When ZrTiTe4 in P2/m (-2% uniaxial strain along [001]) is calculated with rev-vdW-DF2 (remark: doubtful), the electronic DOS in a window of about ±0.2 eV centered on the Fermi energy is 0.379 states/eV per atom.

When InAlTe2 in R-3m is calculated with TASK, the electronic DOS in a window of about ±0.2 eV centered on the Fermi energy is 0.086 states/eV per atom.

When Co3S2Sn2 in R-3m is calculated with vdW-DF2, the electronic DOS in a window of about ±0.2 eV centered on the Fermi energy is 0.450 states/eV per atom, the spin polarization near the Fermi level is 54.88 % and the largest atomic spin magnetic moment is 0.333 μB. When it is measured, the ordered moment is 0.3 μB (rhombohedral shandite, for Co, earlier transport measurements as cited).

When AgAsSn in C2 is calculated with DFT-LDA, the electronic DOS in a window of about ±0.2 eV centered on the Fermi energy is 0.190 states/eV per atom.

When Ir3Y2Zr in P4/mmm ((001)-plane biaxial strain: +2%) is calculated with LAK (remark: doubtful), the electronic DOS in a window of about ±0.2 eV centered on the Fermi energy is 0.585 states/eV per atom.

We ran HSE on Sr4Al5Sn in Amm2 and found that its electronic DOS in a window of about ±0.2 eV centered on the Fermi energy is 0.317 states/eV per atom.

We ran LDA+SOC on V2FeNi3 in P4/mmm and found that its electronic DOS in a window of about ±0.2 eV centered on the Fermi energy is 0.904 states/eV per atom, its largest atomic spin magnetic moment is 2.264 μB and its maximum on-site orbital magnetic moment (absolute value) is 0.052 μB.

We ran PBEsol+SOC on AuC2U in P4/nmm and found that its electronic DOS in a window of about ±0.2 eV centered on the Fermi energy is 1.196 states/eV per atom, its largest atomic spin magnetic moment is 1.008 μB and its maximum on-site orbital magnetic moment (absolute value) is 1.519 μB.

We ran vdW-DF2 on BePSbSn in Cc (using the BeSnPAs cell parameters) and found that its electronic DOS in a window of about ±0.2 eV centered on the Fermi energy is 0.024 states/eV per atom.

When HfNbCGe in P-3m1 (on the lattice of HfNbCSn) is calculated with SOGGA, the electronic DOS in a window of about ±0.2 eV centered on the Fermi energy is 0.405 states/eV per atom.

When S2Se2SnZr in C2/m is calculated with DFT-LDA, the electronic DOS in a window of about ±0.2 eV centered on the Fermi energy is 0.208 states/eV per atom.

When Pb2Pd2Sr in P4/nmm is calculated with SCAN+rVV10, the electronic DOS in a window of about ±0.2 eV centered on the Fermi energy is 0.511 states/eV per atom.